HSE06 run on yttrium niobate (I4_1/amd) finished: calculated band gap = 5.7 eV [observed: YNbO4 (C2/c): band gap = 4.1 eV]
LAK run on Hf6Mo3TlIn2 (Cmmm) (remark: doubtful: it includes the strain energy of another functional's geometry) finished: energy of mixing from Hf2MoIn and Hf2MoTl in the P4/mmm structure = 1.773 meV/atom
MACE-MPA-0 (machine-learned potential) run on MoNb4CN4 (P3m1) finished: volume = 11 Å³ per atom
MACE-MPA-0 (machine-learned potential) run on hafnium diselenide (Pbca) finished: volume = 23 Å³ per atom
PBEsol run on FeNi2Te4 (C2/m), +1% (001) biaxial strain finished: volume = 19 Å³ per atom
PBEsol+U run on TmBi2O4Br (P4/mmm), -0.75% (001) biaxial strain (remark: doubtful: the run may have ended in a false, metastable or unconverged electronic or spin state) finished: density of states within about 0.2 eV of the Fermi level = 0.623 states/eV per atom, spin polarisation near the Fermi level = -89.66 %, largest spin moment on one atom = 1.820 μB
LDA run on AsBi2P3 (Cm) (remark: doubtful: it relaxed to a cell whose proportions differ from the given one's by over 8%) finished: energy of mixing from AsP5 and AsBi5 in the Cm structure = 105.5 meV/atom
evGW0@r2SCAN run on silicon carbide (Imm2), -0.8% (100) biaxial strain finished: calculated band gap = 1.3 eV [observed: unstrained SiC (8H, P63mc): band gap = 2.86 eV (indirect, exciton gap)]
PBEsol run on Ta5Fe (P4/mmm), +1.2% (100) biaxial strain finished: volume = 17 Å³ per atom
SevenNet-0 (machine-learned potential) run on W2CoIr3 (R-3m) (remark: not the ground state) finished: shear modulus (Hill average) = 64.22 GPa, Young's modulus (Hill average) = 180.9 GPa, elastic constant C11 = 506.1 GPa, elastic constant C12 = 350.1 GPa, elastic constant C13 = 212.6 GPa, elastic constant C33 = 446.9 GPa
r2SCAN run on InBiO4 (Cmmm), -1.5% (001) biaxial strain (remark: doubtful) finished: lowest optical phonon at the zone centre (negative if imaginary) = 38.51 cm⁻¹
r2SCAN run on Ba2Lu2O5 (P4/mmm) finished: energy of formation = -3.3 eV per atom
rVV10 run on Al4TeSeS2 (R3m) finished: bulk modulus = 32 GPa
r2SCAN run on SrLu2S4 (Fd-3m) finished: energy of formation = -2.3 eV per atom
rVV10 run on dolomite-type BaB2SnO6 finished: calculated band gap = 3.8 eV
r2SCAN run on SnSi6C (Pm) finished: volume = 19 Å³ per atom
PBEsol run on orthorhombic tridymite (silicon dioxide) (C222_1), uniaxial strain ε = -2% along [001] (remark: without LO-TO splitting) finished: top optical phonon = 1238 cm⁻¹ [observed: unstrained SiO2 (P42/mnm): highest zone-centre phonon = 966.2 cm⁻¹ (Raman)]
HSE06 run on Ga3AlN3As (P3m1) finished: volume = 14 Å³ per atom
PET-OMat-S (machine-learned potential) run on Ge5SSe2Te2 (R-3m) finished: volume = 24 Å³ per atom
PBEsol run on Y3PdIn2Al3 (P-62m) finished: volume = 21 Å³ per atom
r2SCAN+SOC run on ZrZn3 (Pm-3m) finished: density of states within about 0.2 eV of the Fermi level = 0.614 states/eV per atom, mean Fermi velocity = 4.634 10⁵ m/s
PET-OMat-S (machine-learned potential) run on niobium monosulfide (P-6m2) finished: energy relative to the NiAs type structure = 7.78 meV/atom
LDA run on MgBi2Te4 (R-3m), +1.2% shear strain between [0001] and [1-100] finished: energy relative to the unstrained cell = 0.413 meV/atom, shear stress = 0.356 GPa
PBEsol run on OsAsSe (P21/c) (remark: without LO-TO splitting) finished: top optical phonon = 313 cm⁻¹
HSE06 run on β-PtO2 (Pnnm), -4.5% uniaxial strain along [001], other dimensions held finished: mean distance to the nearest neighbour = 1.968 Å, shortest distance from O to its first shell of neighbours = 1.968 Å, longest distance from O to its first shell of neighbours = 1.974 Å
PBEsol run on Mg2CdN2 (C2/m) (remark: without LO-TO splitting) finished: top optical phonon = 624 cm⁻¹
PBEsol run on LaMnAsO6 (P312) finished: net moment = 0.3 μB per atom
PBEsol run on TiPtSi (P63mc) finished: volume = 15 Å³ per atom
PBEsol run on Pd2AuIn (P4/mmm) finished: volume = 16 Å³ per atom
MACE-MPA-0+D3(BJ) (machine-learned potential) run on TiClI3 (P6_3mc), pressurized to 3 GPa (remark: without LO-TO splitting) finished: top optical phonon = 452 cm⁻¹
HSEsol run on NbTaRuC (P-6m2) finished: calculated band gap = 0.0 eV
HSE06 run on WCu2Ni (Pmmm) (remark: doubtful) finished: mean Fermi velocity = 4.018 10⁵ m/s